We ran HSE06 on CsRbAgAs (P2₁/m, monoclinic) and found that its me* is 0.31 mₑ.
When Na2VS2F (C2/m) is calculated with optPBE-vdW, the density of states within about 0.4 eV of the Fermi energy is 0.433 states/eV per atom and the largest local magnetic moment (spin contribution) is 1.519 μ_B.
When Ni₂AgIn₄ (R3̄m, rhombohedral) is calculated with AM05, the heat of formation is -0.1 eV/atom.
When MgCdHg₂Se₄ (P3m1, trigonal) (P3m1 ordering, 10% unlike pairs) is calculated with r2SCAN, the heat of formation is -0.7 eV/atom.
We ran r²SCAN-L on Y₅Nb₂O₁₂ (C2/m, monoclinic) and found that its theoretical band gap is 0.0 eV.
When half-Heusler LuNiSb (F-43m) is calculated with r²SCANh, the theoretical Eg (direct) is 1.603 eV.
We ran PET-MAD-S 1.6 (machine-learned potential) on K₂CaSnSe₄ (P2/m, monoclinic) and found that its cell volume per atom is 29 A^3/atom.
When In₃Al₂AsSb₄ (Imm2, orthorhombic) (at the lattice parameters of In₃Ga₂AsSb₄) is calculated with PBEsol, the median of the optical transition energies is 3.084 eV.
We ran SevenNet-l3i5 (machine-learned potential) on Ta₇Co₆ (R3̄m, rhombohedral) (under biaxial strain of +0.5% in the (0001) plane) and found that its elastic strain energy is 0.681 meV atom⁻¹ and its average in-plane stress (tensile positive) is 1.501 GPa.
We ran PBEsol on In₄Co (Ibam, orthorhombic) and found that its ρ is 7.956 g cm⁻³, its average distance from each atom to its closest neighbor is 2.638 angstrom, its cell parameter a is 6.918 angstrom, its b-axis length is 11.30 angstrom, its unit cell dimension c is 5.532 angstrom and its mean distance d_avg of the 2 nearest atoms from the In site is 2.644 angstrom.
When C4F12O5Sb2 (C2/c) (at 3 GPa) is calculated with DD-PBE0, the theoretical band gap is 8.9 eV.
We ran rSCAN on Pb₂ZrTiO₆ (P4/mmm, tetragonal) and found that its cell volume per atom is 13 A^3/atom.
We ran rVV10 on C₆H₁₅Cl₃CuN₂O (Pna2₁, orthorhombic) and found that its maximum distance from O to its first-shell neighbors is 1.000 angstrom.
When W₃ZrS₇Te (P3m1, trigonal) (under biaxial strain of -1.6% in the (0001) plane) is calculated with rev-vdW-DF2, the density of states within about 0.4 eV of the Fermi energy is 0.169 states/eV per atom, the elastic strain energy is 8.010 meV atom⁻¹ and the average in-plane stress (tensile positive) is -4.056 GPa.
We ran HSE06 on SrCa₂Ga₄O₉ (R32, rhombohedral) (at the lattice parameters of SrCa₂In₄O₉) and found that its theoretical band gap is 2.6 eV.
We ran r2SCAN on MgFe₂O₃ (Immm, orthorhombic) and found that its total magnetic moment per atom is 1.3 μB/atom.
When IrCo (I4₁/amd, tetragonal) is calculated with PBEsol+DMFT, the theoretical band gap is 0.0 eV.
When W₂CoPt₄Cu (P4/mmm, tetragonal) is calculated with PBEsol, the cell volume per atom is 14 A^3/atom.
When RbAuF6 (R-3) (-0.5% biaxial strain in the (0001) plane) is calculated with SevenNet-0 (machine-learned potential), the elastic strain energy is 0.087 meV atom⁻¹ and the average in-plane stress (tensile positive) is -0.159 GPa.
When TaNbPd (P4/nmm, tetragonal) (under biaxial strain of -4.5% in the (001) plane) is calculated with r2SCAN, the density of states within about 0.2 eV of the Fermi energy is 0.675 states/eV per atom, the elastic strain energy is 65.12 meV atom⁻¹ and the average in-plane stress (tensile positive) is -13.39 GPa.
We ran PBEsol on MoCo2Cu (I4/mmm) and found that its ρ is 10.02 g cm⁻³, its average distance from each atom to its closest neighbor is 2.505 angstrom, its cell parameter a is 3.675 angstrom, its unit cell dimension c is 6.808 angstrom and its mean distance d_avg of the 12 nearest atoms from the Cu site is 2.536 angstrom.
We ran HISS+SOC on orthorhombic perovskite BaTiO₃ (applied [001]–[010] shear of +5.4%) and found that its theoretical Eg (direct) is 4.777 eV. In experiments on unstrained BaTiO3 (tetragonal, P4mm), the smallest direct gap is 3.05 eV (single crystal, 298 K, from k^2 extrapolation, optical absorption edge).
We ran SCAN+rVV10 on VNi₇ (Fm3̄m, cubic) (remark: doubtful) and found that its total magnetic moment per atom is 0.3 μB/atom.
When W₃S₂Se₄ (P3m1, trigonal) (uniaxial [112̄0] strain of +1.5%, laterally clamped) is calculated with GFN1-xTB (tight binding) (remark: doubtful: it relaxed to a cell whose proportions differ from the given one's by over 8%), the me* is 0.55 mₑ.
We ran PET-OMat-S (machine-learned potential) on Nb₄ZrB₆ (Cmmm, orthorhombic) (remark: without LO-TO splitting) and found that its highest Γ-point phonon frequency is 670 cm-1.
We ran r²SCAN+D3(BJ) on C₂H₅NO₂ (P3₁, trigonal) (at 4 GPa) and found that its cell volume per atom is 7 A^3/atom. In experiments on C2H5NO2 (P31) at ambient pressure, the volume is 7.80 Å³/atom (173 K, diffraction).
When GaBN2 (P-6m2) is calculated with r²SCAN+D3(BJ) (remark: doubtful), the harmonic average of the effective mass of holes over crystal directions is 0.508 mₑ.
When BaSrZrS4 (I4mm) is calculated with SevenNet-l3i5 (machine-learned potential), the cell volume per atom is 28 A^3/atom.
We ran HSE06 on CsCl-type RhIn (uniaxial [111] strain of +1.5%, laterally clamped) and found that its density of states within about 0.2 eV of the Fermi energy is 0.349 states/eV per atom and its avg. Fermi velocity vF is 7.658 10⁵ m/s.
When CClN (Pmmn) (at 4.5 GPa) is calculated with rVV10, the cell volume per atom is 15 A^3/atom. As measured, CClN (Pmmn) at ambient pressure has a volume of 21.63 Å³/atom (diffraction).
We ran r2SCAN on InGaS₃ (P6₁, hexagonal) ((0001)-plane biaxial strain: +2%, cell clamped out of plane) and found that its theoretical Eg (direct) is 2.607 eV. In the lab, unstrained InGaS3 (P61) shows a band gap of 2.73 eV (imaging spectroscopic ellipsometry).
When NbCoSi (Imma, orthorhombic) is calculated with MACE-MPA-0 (machine-learned potential), the lowest zone-center optical phonon frequency (negative if imaginary) is 148.1 cm-1.